Simulation summary

TPSSh run on ZrSiO4 (I41/amd), +2% biaxial strain in the (110) plane finished: theoretical band gap = 5.7 eV [experiment: unstrained ZrSiO4 (body-centred tetragonal, I41/amd): band gap 6.5 eV (approximate experimental value)]
HSE run on MgTiPdIn (P4mm) finished: theoretical band gap = 0.0 eV
GGA-PBEsol run on LaPdCu4 (Cmmm) finished: formation energy = -0.3 eV/atom
HSE run on TaRu5 (Cmmm), keeping the TaNi5 lattice (remark: without LO-TO splitting) finished: highest zone-center phonon = 350 cm-1
GW (G0W0 from HSE06) run on Ca3Zn5O8 (P3m1) finished: theoretical band gap = 3.2 eV
r²SCAN run on CsCdP (P63/mmc) finished: lowest optical phonon at the zone centre (negative if imaginary) = 42.04 cm⁻¹, mean lattice thermal conductivity at 300 K = 1.954 W/(m K), lattice thermal conductivity across the c axis at 300 K = 2.450 W/(m K), lattice thermal conductivity along the c axis at 300 K = 0.961 W/(m K), mean lattice thermal conductivity at 300 K with a single isotope of each element = 1.973 W/(m K)
SevenNet-l3i5 (machine-learned potential) run on Ca2AsF (Pmmn) finished: shear modulus (Hill average) = 27.12 GPa, Young's modulus (Hill average) = 68.51 GPa, highest zone-centre vibration of the computed cell = 271.1 cm⁻¹, Poisson's ratio (Hill average) = 0.263, longitudinal speed of sound in a polycrystal = 5.186 km/s, transverse speed of sound in a polycrystal = 2.940 km/s
GGA-PBEsol run on MgCdHgTe3 (P3m1) finished: lattice constant a = 4.593 Å, lattice constant c = 11.19 Å, density = 5.851 g/cm³, mean distance to the nearest neighbour = 2.802 Å
rVV10 run on IF3 (Cmc21), at 1 GPa finished: lowest optical phonon at the zone centre (negative if imaginary) = 33.40 cm⁻¹
r²SCAN run on ScYPt2 (P4/mmm) finished: resistivity times mean free path, ρλ (in the basal plane) = 8.946 10⁻¹⁶ Ω m², resistivity times mean free path, ρλ (along c) = 8.970 10⁻¹⁶ Ω m²
r²SCAN run on BaCu2SiS4 (I-42m) finished: hole mass (harmonic mean over directions) = 0.832 m_e
rVV10 run on magnesium boron nitride (P4/mmm) finished: lowest optical phonon at the zone centre (negative if imaginary) = 148.4 cm⁻¹
GGA-PBEsol run on ordered ZnSe0.6Te0.4 (R3m) finished: formation energy = -0.5 eV/atom
rVV10 run on SrCaBi4O8 (Cm), +1.2% biaxial strain in the (100) plane finished: energy relative to the unstrained cell = 1.309 meV/atom, mean in-plane stress, positive in tension = 0.974 GPa
r²SCAN run on RaAu2Cl6 (Immm) finished: bulk modulus = 31 GPa
r²SCAN run on cubic calcium hexafluorozirconate (Fm-3m), (001)-plane biaxial strain: +2.4%, cell clamped out of plane finished: static dielectric constant = 6
r²SCAN run on AgZn2InSe4 (I-42m), -3% (001) biaxial strain (remark: without LO-TO splitting) finished: highest zone-center phonon = 227 cm-1
BEEF-vdW run on GaAl3N3As (P3m1) finished: lowest optical phonon at the zone centre (negative if imaginary) = 68.93 cm⁻¹
HSE run on ordered W0.5Mo0.5Ru (P4/mmm) finished: bulk modulus = 326 GPa
LDA run on MoRu3Co2 (P-6m2) finished: magnetic moment = 0.4 μB/atom
GGA-PBEsol run on rock-salt ZrC (Fm-3m) finished: formation energy = -0.9 eV/atom [experiment: formation enthalpy -196.6 kJ/mol (B1, 298 K)]
LDA run on delta′-niobium mononitride (P63/mmc), +1.5% [1-100] uniaxial strain finished: density of states within about 0.2 eV of the Fermi level = 0.216 states/eV per atom, mean Fermi velocity = 4.693 10⁵ m/s, energy relative to the unstrained cell = 3.668 meV/atom, uniaxial stress, positive in tension = 7.536 GPa
r²SCAN run on Ca2PbSnO6 (P21/c) finished: electron effective mass = 0.47 m_e
MACE-MPA-0 (machine-learned potential) run on gallium (P-1) finished: volume = 19 Å³/atom [experiment: Ga (Cmcm): volume 18.68 Å³/atom (257 K, diffraction)]